First-principles data

Q: What does r2SCAN+rVV10 give for Pb2MnO4 in P-421c?
A: The spin magnetic moment of Mn is 2.46 Bohr magnetons.

Q: What does r2SCAN+rVV10 give for skutterudite CoP₃?
A: The computed band gap E_g is 0.00 eV.
In the lab, it shows an optical gap of 0.45 eV (at an unstated temperature).

Q: What does revTPSS give for fcc Ir in Fm-3m?
A: The incompressibility is 395 GPa.
When it is measured, the bulk modulus is 341 GPa (fcc, 300 K, neon pressure medium, to 70 GPa, XRD compression).

Q: What does optB88-vdW give for ZrIr in Pm-3m?
A: The formation energy per atom is -0.86 eV/atom.

Task: estimate the r2SCAN0 result for α-V₂O₅ in Pmmn.
Answer: average volume per atom 12.7 Å3/atom
Experimentally, it has a volume of 12.91 Å³/atom (diffraction).

Q: What does revPBE+D3 give for A15 SnNb₃ in Pm3̄n?
A: The formation energy per atom is -0.22 eV/atom.
As measured, NbSn0.3333 (alloy, Pm-3n) has a formation enthalpy of -21.59 kJ/mol (298 K, Knudsen effusion mass spectrometry at high temperature).

Q: What does PBE0 give for zincospiroffite (Zn₂Te₃O₈)?
A: The formation energy per atom is -1.18 eV/atom.
In the lab, it shows a formation enthalpy of -1722 kJ/mol (powder, 298.15 K, acid-solution calorimetry in 5 N HCl).

Q: What does vdW-DF2 give for Dy₂S₃ in Pnma?
A: The formation energy per atom is -2.23 eV/atom.

Task: estimate the LC-ωPBE result for B₆P in R3̄m (structure relaxed at the r²SCAN level).
Answer: computed direct gap E_g^dir 8.44 eV

Q: What does DFT-LDA give for rhombohedral Bi2Se3 in R-3m?
A: The average volume per atom is 27.2 Å3/atom.
Experiment gives Bi2Se3 (R-3m) a volume of 28.38 Å³/atom (diffraction).

Task: estimate the RPBE result for Sr(N3)2 in Fddd.
Answer: average volume per atom 16.7 Å3/atom

Task: estimate the AM05 result for In₂Zn₃S₆ in P3m1.
Answer: lattice parameter along the a axis 3.859 Å and cell parameter along the c axis 18.177 Å
As measured, it has a = 3.87, c = 18.9 Å (X-ray diffraction).